First-principles data

With r²SCAN+rVV10, we obtain for orthorhombic Ag1 Ga1 Se3 Zn1 in C222, orthorhombic a formation energy from the elements of -0.6 eV per atom. Calculations on W on Zr's site in monoclinic ZrO2 in P21/c with the study of a defect in HSE06 (with r²SCAN's lattice and size correction) yield a donor level below the CBM (HSE06) of 1.85 eV, a defect acceptor ionization energy EA − EV calculated with HSE06 of 5.05 eV and a HSE06 ionization energy of the deepest defect level, measured from the nearer band edge of 2.43 eV. Calculations on cryolite-type sodium hexafluoroindate with r²SCAN+rVV10 yield a V/N of 13 Å³ per atom. With r²SCAN+rVV10, we obtain for tetragonal Pd1 Rb2 S8 in I41/acd, tetragonal a total magnetic moment per atom of 0.0 Bohr magnetons per atom. With a Pourbaix diagram (r²SCAN, with tabulated energies of ions and oxides), we obtain for tetragonal Co4 Ge6 Mn1 in I-42m, tetragonal (pH: 7) a ΔG_pbx (pH 7, 1.23 V) of 4.36 eV per atom, a proportion of atoms other than O and H forming aqueous or gaseous species at 1.23 V and pH 7 of 54 % and a volume ratio of oxygen-containing solid products to the parent phase at pH 7 and 1.23 V of 0.9. Calculations on tetragonal Ga2 Ti1 in I41/amd, tetragonal with r2SCAN yield a modulus of elasticity in shear of 76 GPa and a Young's modulus (Y) of 188 GPa. With the study of a defect (r²SCAN, against HSE06's band edges), we obtain for Ne_i in triclinic ordered Ga1.75Al0.25O3 in P-1, triclinic an E_f(defect) at EF = (EV + EC)/2 for the most favorable chemical potentials of 3.11 eV and a formation energy of the interstitial with the Fermi level at midgap, referenced to the pure element of 3.11 eV. Calculations on orthorhombic Al1 Ir1 Sr2 in Amm2, orthorhombic with r2SCAN yield a D_calc of 5.59 g/cm^3, a formation energy with respect to competing phases of 146 meV atom⁻¹, a cohesion energy of 3.95 eV per atom and a density of states at the Fermi energy of 0.46 per eV per atom. With r²SCAN+D4, we obtain for Sb3Se4 in R-3m a D_calc of 5.93 g/cm^3, a formation energy with respect to competing phases of 107 meV atom⁻¹ and a density of states at the Fermi energy of 0.43 per eV per atom. Calculations on P_i in monoclinic As2 O1 Zr6 in C2/m, monoclinic with r2SCAN yield a binding energy of a single interstitial P atom of 2.20 eV, a lattice volume expansion due to a single phosphorus interstitial of 17.7 Å^3 and a M_tot(host cell + one P atom) − M_tot(host cell) of 0.00 Bohr magnetons. With r²SCAN+D4, we obtain for orthorhombic arsenic dioxide (AsO2) in Pnma, orthorhombic a D_calc of 4.38 g/cm^3 and a formation energy with respect to competing phases of -6 meV atom⁻¹. Experimentally, ZnO (Fm-3m) has a bulk modulus of 194 GPa (powder, 300 K, high-pressure X-ray diffraction). With r2SCAN, we obtain for B1 zinc oxide a bulk elastic modulus of 193 GPa.